Formula; Symmetry; System; lab value; Method; Calculated bandgap energy [eV]
Ba2ScO3F; P4/nmm; -; -; r2SCAN+D3(BJ)-ATM; 3.96
Cu2GeSSe2; Imm2; -; -; r2SCAN+SOC; 0.00
palladium sulfide Pd4S; P-421c; +1% strain applied along the [110] axis; -; LDA; 0.00
MgHg3Te4; P-43m; -; -; r2SCAN+rVV10; 0.36
TiIr2; Cmmm; -; -; rSCAN; 0.00
MgZn2S2Se; P3m1; in the CdZn2S2Se lattice; -; PBEsol; 1.51
cesium vanadium nitride CsVN2; Fd-3m; -; -; r2SCAN+D3(BJ)-ATM+SOC; 0.78
W4Se3S3Te2; P1; -; -; HISS; 1.36
Be; P63/mmc; -; band gap = 0 eV (a metal, no gap); SCAN+rVV10; 0.00
rhombohedral Sb; R-3m; -; Sb (amorphous): band gap = 0.1 eV; HSE12; 0.00
calcium palladium boride CaPd3B; P4mm; -; -; PBEsol; 0.00
CaNi4O8; R-3m; -0.5% uniaxial strain along [0001]; -; HSE06; 1.62
Ru-Pt compound RuPt; Pmma; in the FePt lattice; -; HSE06; 0.00
Cu2GaAlSe2S2; P1; -; -; PBEsol; 0.86
CdZn3Se3Te; Pmm2; +1.2% uniaxial strain along [010]; -; r2SCAN-L; 1.10
Cd6S5Se; C2/m; -; -; HISS; 1.36
radium strontium selenide RaSrSe2; R-3m; -; -; optB88-vdW; 2.12
In3GaP3As; Pm; at 6 gigapascals; -; HSE06; 1.63
Zr-Ru compound Zr5Ru3; P4/mmm; -2.25% strain applied along the [110] axis; -; r2SCAN+SOC; 0.00
AuAsO2; P21/m; -; -; DD-RSH-CAM; 2.82
ScGaAl2N4; P2/m; on the lattice of ScInAl2N4; -; HSE06; 2.34
Nb-Ni-Cu-Al compound NbNiCuAl; P-6m2; -; -; HISS; 0.00
tin silicide SnSi3; Cmcm; (001) plane strained biaxially by -3%, remaining dimensions unchanged; -; r2SCAN; 0.00
zinc-blende GaSb; F-43m; +1.6% biaxial strain in the (111) plane; unstrained GaSb (F-43m): band gap = 0.8 eV (80 K, optical absorption edge); optB86b-vdW; 0.00
PtTiTe3S; P3m1; -; -; HSE06+D3(BJ); 0.00
Cu-Mg-Al compound Cu6MgAl; Fm-3m; in the Pt6MgAl lattice; -; PBEsol; 0.00
GeAs2Te4; R-3m; +2.4% biaxial strain in the (0001) plane, other dimensions held; -; HSE06; 0.48
Zn4AsPN6; Cm; (010) plane strained biaxially by +2%, remaining dimensions unchanged; -; HSE06; 3.16
MoSi2-type Ti2Pd; I4/mmm; (100) biaxial strain, ε = -4.5%; -; HSE06; 0.00
Cs2MoOF5; I4mm; -1.2% biaxial strain in the (001) plane; -; HSE06; 3.30
SeOF2; P1; at 1 GPa; -; r2SCAN+D3(BJ); 4.55
ZnIn3PSe4; P1; -; -; HSE06; 1.87